formula	space group	system	theory	remark	top zone-centre optical mode [1/cm]	measured
ordered Sr0.5Ca0.5RuGe	P4mm	-	PBEsol	without LO-TO splitting	261	-
AuC2N3	Cmcm	-	HSE06+D3	without LO-TO splitting	2523	-
ordered In0.2Al0.8Sb0.2As0.8	Imm2	-	HSE06	without LO-TO splitting	376	-
Ti2Zn2InGa	P-6m2	-	PET-OMAD-S (machine-learned potential)	without LO-TO splitting	257	-
F2HfTe	R3m	-	HSE06	without LO-TO splitting	490	-
RhY	P6_3/mmc	-	HSE03	without LO-TO splitting	192	-
NiAs-type PtSn	P63/mmc	-	BLYP	without LO-TO splitting	156	-
ordered Cd0.4Zn0.6	P-3m1	-	HSE06	without LO-TO splitting	190	-
Al5P4As	I-4m2	-	GFN1-xTB (tight binding)	without LO-TO splitting	424	-
CInTa2	R3m	-	HSE06	without LO-TO splitting	674	-
Al2InP2Sb	I-4m2	-	PBEsol	without LO-TO splitting	394	-
InAl3AsBi3	Amm2	-	PBEsol	without LO-TO splitting	317	-
P2ScV2Zr	I4mm	-	PBEsol	without LO-TO splitting	379	-
orpiment (As2S3)	P21/c	-	PET-OMat-S+D3(BJ) (machine-learned potential)	without LO-TO splitting	383	-
Cr3Si-type Nb3Rh	-	-	PET-MAD-S 1.6 (machine-learned potential)	without LO-TO splitting	290	-
ordered Hg0.5Zn0.5SnBi2	I-4	-	LDA	without LO-TO splitting	168	-
In2Se2BrI	Cm	-	HSE06+D3	without LO-TO splitting	253	-
orthorhombic platinum monosilicide	Pnma	-2% uniaxial strain along [001]	MACE-MPA-0 (machine-learned potential)	without LO-TO splitting	380	-
RaAlInTe4	I222	-2.4% uniaxial strain along [100]	PBEsol	without LO-TO splitting	304	-
HfP2Ru2	I4/mmm	-	PBEsol	without LO-TO splitting	552	-
1T-HfS2	P-3m1	-	optB88-vdW	without LO-TO splitting	331	highest zone-centre phonon = 338 cm⁻¹ (Raman at room temperature)
copper(I) dicyanamide (CuC2N3)	Cmcm	+2% biaxial strain in the (010) plane	LDA	doubtful: it relaxed to a cell whose proportions differ from the given one's by over 8%; without LO-TO splitting	2405	unstrained CuC2N3 (Cmcm): highest zone-centre phonon = 2294 cm⁻¹ (powder, Raman and infrared spectroscopy)
MgSe2	Pnnm	-	PET-OMAD-S (machine-learned potential)	without LO-TO splitting	272	-
Ba4Hf3O10	I4/mmm	-	MACE-MPA-0+D3(BJ) (machine-learned potential)	without LO-TO splitting	721	-